When Hf2Ni3Si4 (space group Cmce) is calculated with PBE, the net magnetization is 0.00 μB/atom.
As measured, NaBeAs (Ni2In type, P63/mmc) has a density of 3.16 g/cm³ (directly measured density). We ran r2SCAN on NaBeAs (space group I4₁md) (spin-unpolarized) and found that its density is 3.32 g/cc, its energy of cohesion is 2.95 eV atom⁻¹ and its total DOS at the Fermi energy is 0.15 per eV per atom.
We ran r2SCAN on CeAsTe (space group Pnma) and found that its E_f is -1.42 eV atom⁻¹.
When LaYSnI₂ (space group P2/m) is calculated with r2SCAN, the mean atomic volume is 39.5 Å³/atom.
We ran r2SCAN+rVV10 on UTi2O6 (space group C2/m) (remark: the magnetic order is undecided) and found that its largest local moment is 1.65 μ_B, its magnetic polarization J is 0.21 T and its ferromagnetic stabilization energy relative to the lowest competing magnetic order is 0.0 meV per magnetic atom.
When Ni₄Sb (space group I4/m) is calculated with r2SCAN, the modulus of rigidity (G) is 59 GPa and the Young's modulus of elasticity is 162 GPa.
When PbNi₂TeO₆ (space group Cmcm) is calculated with r2SCAN+rVV10, the density is 6.61 g/cc and the energy of cohesion is 4.49 eV atom⁻¹.
When FrLaS₂ (space group R3̄m) is calculated with HSE06, the theoretical band gap E_g is 3.28 eV.
When Rb2BiCuCl6 (space group Fm-3m) is calculated with HSEsol, the theoretical smallest valence-to-conduction band separation at the same k-point is 3.27 eV, the density is 3.97 g/cc and the formation energy ΔE_cp relative to the most competing phases is 32 meV/atom.
When Pd₂BeSi (space group P2₁) is calculated with r2SCAN, the E_f is -0.54 eV atom⁻¹.
We ran constrained RPA (on PBEsol's bands without spin) on Li2CuO2 (space group Immm) and found that its constrained-RPA on-site interaction U for the frontier d manifold is 3.5 eV, its U_cRPA/W for the frontier d states is 3.11 and its ion-to-ion electron-transfer cost over the orbitals' spread due to hopping is 4.27.
When V₂BP (space group P6₃/mmc) is calculated with r2SCAN, the theoretical band gap E_g is 0.00 eV.
We ran PBE on Cs3BO3 (space group C2/m) (no spin) and found that its mean atomic volume is 25.4 Å³/atom.
When NaNiF3 (space group Pm-3m) is calculated with r2SCAN+U, the theoretical band gap E_g is 5.09 eV.
When Mn₃OsO₆ (space group P1) (transition: Curie) is calculated with PBE+U linear response, the Weiss temperature from linear-response exchange parameters is -398 K and the magnon bandwidth from linear-response theory is 192 meV.
We ran r2SCAN on Lu₂CuRuO₆ (space group P2₁/c) and found that its density is 9.06 g/cc, its formation energy ΔE_cp relative to the most competing phases is 42 meV/atom and its energy of cohesion is 6.00 eV atom⁻¹.
We ran PBEsol on CrFe2AlB4 (space group Pmmm) and found that its E_f is -0.44 eV atom⁻¹.
We ran PBE on CsGaSe2 (space group I-42d) and found that its mean atomic volume is 33.8 Å³/atom.
When AgCdP₇ (space group P321) is calculated with r2SCAN, the E_f is -0.06 eV atom⁻¹.
Experimentally, AlF3 (R-3c) has a formation enthalpy of -1510.4 kJ/mol (single crystal, 298.15 K, fluorine combustion calorimetry). We ran r2SCAN on aluminium fluoride (space group Cmmm) and found that its E_f is -3.82 eV atom⁻¹.
When NiFeN (space group P4/mmm) is calculated with r2SCAN, the net magnetization is 0.96 μB/atom.
Measurements on Ca2MnAlO5 (Ima2) find a volume of 11.87 Å³/atom (diffraction). We ran r2SCAN+U on Ca2MnAlO5 (space group Ima2) and found that its mean atomic volume is 12.0 Å³/atom.
When AgI3 (space group R-3m) is calculated with r2SCAN+rVV10, the density is 5.31 g/cc and the energy of cohesion is 1.98 eV atom⁻¹.
When LiGeBO4 (space group I-4) is calculated with PBEsol, fully quasi-harmonic, the mean linear thermal expansion coefficient at 300 K (full QHA, PBEsol) is 8.2 ×10⁻⁶ K⁻¹.